{"compound": "orthorhombic tridymite (silicon dioxide)", "space_group": "#20", "measured": "volume = 15.08 Å³/atom (diffraction)", "method": "PBE", "atomic volume [Å^3/atom]": 15.7}
{"compound": "tetragonal Sr2ZrSnO6", "space_group": "#87", "method": "PBE", "atomic volume [Å^3/atom]": 14.0}
{"compound": "KTlAl2F8", "space_group": "Cmmm", "method": "PET-MAD-S 1.6+D3(BJ) (machine-learned potential)", "atomic volume [Å^3/atom]": 13.2}
{"compound": "litharge (lead monoxide)", "measured": "volume = 19.67 Å³/atom (182 K, diffraction)", "method": "rev-vdW-DF2", "atomic volume [Å^3/atom]": 20.5}
{"compound": "cubic Cd3ZnS4", "space_group": "#215", "method": "Stillinger-Weber (force field)", "atomic volume [Å^3/atom]": 23.5}
{"compound": "monoclinic NbW7", "space_group": "#10", "method": "PET-MAD-S 1.6 (machine-learned potential)", "atomic volume [Å^3/atom]": 16.2}
{"compound": "rhombohedral Zr4VC5", "space_group": "#166", "system": "(0001) biaxial strain, ε = +1.5%", "method": "PBEsol", "atomic volume [Å^3/atom]": 12.2}
{"compound": "monoclinic InGa3AlN5", "space_group": "#8", "method": "PBE", "atomic volume [Å^3/atom]": 12.3}